{"compound": "monoclinic ordered ZrSn0.5Ge0.5SiN4", "space_group": "Pm", "method": "MS2", "calculated Eg [eV]": 2.06}
{"compound": "Zr2Nb3CN4", "space_group": "Immm", "method": "DFT (PBE)", "calculated Eg [eV]": 0.00}
{"compound": "Heusler MnAu2Al", "method": "LDA (VWN)", "calculated Eg [eV]": 0.00}
{"compound": "tetragonal Li2KAgF4", "space_group": "I-4", "method": "GW (G₀W₀@PBE)", "calculated Eg [eV]": 5.77}
{"compound": "monoclinic molybdenum sulfide selenide (MoSeS)", "space_group": "Pm", "system": "2D sheet, 2-layer-thick film", "method": "PBE+D3(BJ)", "calculated Eg [eV]": 1.07, "lab value": "MoSeS (P3m1): optical gap = 1.78 eV (film, 1 layer, 0 K, photoluminescence of the neutral exciton)"}
{"compound": "orthorhombic Mo4Ag", "space_group": "Fmmm", "system": "(010)-oriented surface, d_slab = 4.4 Å", "method": "DFT (LDA)", "calculated Eg [eV]": 0.00}
{"compound": "monoclinic ordered Sn0.125Ge0.125Si0.75O2", "space_group": "C2/m", "method": "rev-vdW-DF2", "calculated Eg [eV]": 3.31}
{"compound": "Ga3PAs2", "space_group": "P3m1", "system": "(11-20) surface, 7.9 Å film", "method": "DFT (PBEsol)", "calculated Eg [eV]": 0.97}
{"compound": "hexagonal KCaCO3F", "space_group": "P-6m2", "system": "(11-20)-oriented surface, d_slab = 10.3 Å", "method": "WC", "calculated Eg [eV]": 4.37}
{"compound": "NiAs-type AuSn", "system": "(10-10)-oriented surface, d_slab = 15.0 Å", "method": "PBE+D3(BJ)", "calculated Eg [eV]": 0.00, "lab value": "bulk AuSn (B8_1, P63/mmc): band gap = 0 eV (a metal, no gap)"}
{"compound": "monoclinic ordered Ga0.5Al0.5Sb0.75As0.25", "space_group": "Cm", "method": "DFT (PBE)", "calculated Eg [eV]": 0.28}
{"compound": "orthorhombic ordered Ba0.5Ca0.5MgZn", "space_group": "Amm2", "method": "WC", "calculated Eg [eV]": 0.00}